DFT results

At the HSE06 level, Zn on the Cd site (ZnCd) in orthorhombic KCdCl$_3$ (Imma, orthorhombic) (1-in-6 replacement) shows a computed maximum gap around the Fermi energy of 4.083 eV and a computed ε(lowest unoccupied) − ε(highest occupied) of 4.083 eV.
According to B1WC, CdZn6S7 (R3m) has a computed maximum gap around the Fermi energy of 2.649 eV and a computed ε(lowest unoccupied) − ε(highest occupied) of 2.649 eV.
According to PBEsol, As on the Se site (AsSe) (next to 2 Ge and 1 Sn) in a sheet of SnGeSe$_2$ (1-in-16 replacement) has a computed maximum gap around the Fermi energy of 0.626 eV and a computed ε(lowest unoccupied) − ε(highest occupied) of 0.000 eV.
According to r2SCAN, a neutral Li interstitial in ZrTiGe4O12 (C2) (36-atom cell) has a computed maximum gap around the Fermi energy of 3.765 eV and a computed ε(lowest unoccupied) − ε(highest occupied) of 0.099 eV.
According to PBEsol, Sb on the Cu site (SbCu) in orthorhombic Cu$_2$SiS$_3$ (Cmc2$_1$, orthorhombic) (1-in-12 replacement) has a computed maximum gap around the Fermi energy of 0.404 eV and a computed ε(lowest unoccupied) − ε(highest occupied) of 0.404 eV. Experimentally, undoped Cu2SiS3 (Cc) has a band gap of 2.56 eV (powder).
At the DD-RSH-CAM level, orthorhombic CsPO$_3$ (Pnma, orthorhombic) shows a computed maximum gap around the Fermi energy of 9.735 eV and a computed ε(lowest unoccupied) − ε(highest occupied) of 9.735 eV.
According to CAM-B3LYP, rhombohedral KSrBr$_3$ (R$\bar{3}$, rhombohedral) has a computed maximum gap around the Fermi energy of 8.498 eV and a computed ε(lowest unoccupied) − ε(highest occupied) of 8.498 eV.
According to rSCAN, orthorhombic Mg$_2$AlTaN$_4$ (Pmn2$_1$, orthorhombic) has a computed maximum gap around the Fermi energy of 3.933 eV and a computed ε(lowest unoccupied) − ε(highest occupied) of 3.933 eV.
At the DD-r²SCANH level, In on the Si site (InSi) (site 5 of 5) in triclinic CaSi$_2$O$_5$ (P$\bar{1}$, triclinic) (1-in-8 replacement) (remark: doubtful) shows a computed maximum gap around the Fermi energy of 4.628 eV.
According to HSE06, I substituting for S (next to 1 Hg and 3 Mg) in MgHgZn2S4 (R3m) (1 in 16) has a computed maximum gap around the Fermi energy of 1.460 eV and a computed ε(lowest unoccupied) − ε(highest occupied) of 0.000 eV.
According to HSE06+D3(BJ), triclinic Ta$_2$Sn$_3$SSe$_9$ (P1, triclinic) has a computed maximum gap around the Fermi energy of 0.396 eV and a computed ε(lowest unoccupied) − ε(highest occupied) of 0.396 eV.
At the PBEsol level, neutral interstitial H (H$_{\mathrm{i}}$) in orthorhombic BiF$_3$ (Pnma, orthorhombic) (calculated in a cell of 32 atoms) shows a computed maximum gap around the Fermi energy of 3.477 eV and a computed ε(lowest unoccupied) − ε(highest occupied) of 0.555 eV.
At the HSE06 level, Cl on the Br site (ClBr) (4-fold site) in orthorhombic Na$_2$FeBr$_4$ (Cmmm, orthorhombic) (1-in-16 replacement) shows a computed maximum gap around the Fermi energy of 3.911 eV, a computed ε(lowest unoccupied) − ε(highest occupied) of 3.911 eV, a net μ$_{spin}$ per cell of 16 μB and a maximum spin magnetic moment on a single atom of 3.712 μB.
At the HSE06 level, Mn substituting for Zn in Cd3ZnS3Te (Cm) (1 in 4) shows a computed maximum gap around the Fermi energy of 1.221 eV, a computed ε(lowest unoccupied) − ε(highest occupied) of 1.221 eV, a net μ$_{spin}$ per cell of 5 μB and a maximum spin magnetic moment on a single atom of 4.507 μB.
According to HSE06, Bi on the Si site (BiSi) (6-fold site) in benitoite-type BaSi$_4$O$_9$ (1-in-8 replacement) has a computed maximum gap around the Fermi energy of 3.744 eV, a computed ε(lowest unoccupied) − ε(highest occupied) of 1.252 eV, a net μ$_{spin}$ per cell of 1 μB and a maximum spin magnetic moment on a single atom of 0.249 μB.
According to HSE06, Cu on the Hg site (CuHg) in tetragonal AgHg$_2$GaTe$_4$ (I$\bar{4}$2m, tetragonal) (1-in-8 replacement) has a computed maximum gap around the Fermi energy of 0.642 eV.
At the HISS level, Tc on the Mn site (TcMn) in monoclinic MnCoO$_4$ (C2/m, monoclinic) (1-in-6 replacement) shows a computed maximum gap around the Fermi energy of 1.837 eV, a computed ε(lowest unoccupied) − ε(highest occupied) of 0.758 eV, a net μ$_{spin}$ per cell of 18 μB and a maximum spin magnetic moment on a single atom of 2.821 μB.
According to rVV10, the neutral S vacancy (VS) in monoclinic In$_4$Se$_3$S (Pm, monoclinic) (calculated in a cell of 32 atoms) has a computed maximum gap around the Fermi energy of 0.368 eV and a computed ε(lowest unoccupied) − ε(highest occupied) of 0.368 eV.
At the r²SCAN0 level, a neutral Cd vacancy (next to 2 S and 2 Se) in Pb2Cd2SSe3 (P1) (32-atom cell) shows a computed maximum gap around the Fermi energy of 1.944 eV and a computed ε(lowest unoccupied) − ε(highest occupied) of 1.944 eV.
According to HSE06, trigonal Ac$_2$PH$_2$Br (P$\bar{3}$m1, trigonal) has a computed maximum gap around the Fermi energy of 2.285 eV and a computed ε(lowest unoccupied) − ε(highest occupied) of 2.285 eV.
According to HSE06, N on the O site (NO) (next to 1 Zr) in rhombohedral SrLa$_2$ZrO$_6$ (R3, rhombohedral) (dopant: N, 16.7%) has a computed maximum gap around the Fermi energy of 2.512 eV, a computed ε(lowest unoccupied) − ε(highest occupied) of 1.979 eV, a net μ$_{spin}$ per cell of 1 μB and a maximum spin magnetic moment on a single atom of 0.737 μB.
At the r2SCAN level, a neutral Ge-on-Co antisite (site 2 of 2) in CoGeO3 (C2/c) (40-atom cell) shows a computed maximum gap around the Fermi energy of 1.100 eV and a computed ε(lowest unoccupied) − ε(highest occupied) of 1.100 eV.
According to HSE06, F on the O site (FO) (site 1 of 5) in monoclinic CoC$_{14}$N$_2$H$_{18}$O$_5$ (Pm, monoclinic) (1-in-5 replacement) (remark: doubtful) has a computed maximum gap around the Fermi energy of 2.002 eV.
At the HSE06 level, monoclinic Mg$_6$SSe$_5$ (C2/m, monoclinic) shows a computed maximum gap around the Fermi energy of 2.783 eV and a computed ε(lowest unoccupied) − ε(highest occupied) of 2.783 eV.